Ag2InGaS4 [I-42m] was studied in HSE06 hybrid DFT, where its theoretical band-gap energy equals 1.56 eV. Within GGA-PBEsol, ordered In2.5Ga0.5S4 [I-4] is found to have a theoretical band-gap energy of 0.00 eV. CoPdNi4 [F-43m] was studied in HSE06 hybrid DFT, where its theoretical band-gap energy equals 0.00 eV. ilmenite-type cobalt metatitanate was studied in r2SCAN meta-GGA, where its theoretical band-gap energy equals 1.03 eV. Measurements on CoTiO3 (R-3) find a band gap of 2.28 eV. Within MN12-SX, Mg2AgPtSb2 [P-4m2] is found to have a theoretical band-gap energy of 0.00 eV. Within r2SCAN meta-GGA, Sr2Se3 [I41md] (at 2 GPa) is found to have a theoretical band-gap energy of 0.59 eV. Within PBEsol+D3(BJ), La2SeO5 [Aem2] (at 8 GPa) is found to have a theoretical band-gap energy of 3.19 eV. ordered Mg0.25Zn0.75O [Cmmm] (under uniaxial strain of -3.6% in the [100] direction, other dimensions fixed) was studied in r2SCAN meta-GGA, where its theoretical band-gap energy equals 2.16 eV. Measurements on Mg0.25Zn0.75O (alloy, wurtzite, P63mc) find a band gap of 3.8 eV (film, 300 K, optical absorption). Ba3SnS4 [Pmm2] (pressurized to 2 GPa) was studied in HSE06 hybrid DFT, where its theoretical band-gap energy equals 1.23 eV. Within r2SCANh, Cs2CdSnCl6 [Fm-3m] is found to have a theoretical band-gap energy of 2.74 eV. Nb2Ru [P-3m1] (pressurized to 2 GPa) was studied in HSE06 hybrid DFT, where its theoretical band-gap energy equals 0.00 eV. TeO2 [Fdd2] (+2% uniaxial strain along [010]) was studied in HSE06 hybrid DFT, where its theoretical band-gap energy equals 4.46 eV. As measured, unstrained TeO2 (α, P41212) has an optical gap of 3.75 eV. Y2Ni2Te [P-6m2] ((0001) in-plane biaxial strain of -1%) was studied in r2SCAN meta-GGA, where its theoretical band-gap energy equals 0.00 eV. Within GGA-PBEsol, AgZn3 [I4/mmm] is found to have a theoretical band-gap energy of 0.00 eV. Measurements on Ag0.25Zn0.75 (alloy, P63/mmc) find a band gap of 0 eV (a metal, no gap). Zr2Nb2CO3 [Cmmm] was studied in HSE06 hybrid DFT, where its theoretical band-gap energy equals 0.00 eV. Within DD-r2SCANH, CsLiCdTe2 [I-4m2] is found to have a theoretical band-gap energy of 3.03 eV. ordered Cd0.2Mg0.8S0.8Se0.2 [I-4m2] ((110) in-plane biaxial strain of -4.5%) was studied in optB86b-vdW, where its theoretical band-gap energy equals 2.49 eV. Within HSE06 hybrid DFT, Ga2S2Te [Cc] (uniaxial strain ε = -3% along [100]) is found to have a theoretical band-gap energy of 2.64 eV. scheelite-type ScVO4 [I41/a] was studied in HSE06 hybrid DFT, where its theoretical band-gap energy equals 3.94 eV. In the lab, ScVO4 (I41/amd) shows an optical gap of 3.49 eV (77 K, lowest band of the luminescence excitation spectrum). Ti4NiPd [P4/mmm] was studied in vdW-DF3-opt2, where its theoretical band-gap energy equals 0.00 eV. lanthanum oxide fluoride [P4/nmm] was studied in HISS, where its theoretical band-gap energy equals 4.52 eV. wolframite indium orthoniobate was studied in HSE06 hybrid DFT, where its theoretical band-gap energy equals 4.86 eV. Within r2SCAN0, Cs2TaOBrCl4 [I4mm] is found to have a theoretical band-gap energy of 4.51 eV. Within HSE06 hybrid DFT, Lu3CuO6 [P-1] (uniaxial strain ε = +2% along [100]) is found to have a theoretical band-gap energy of 2.03 eV.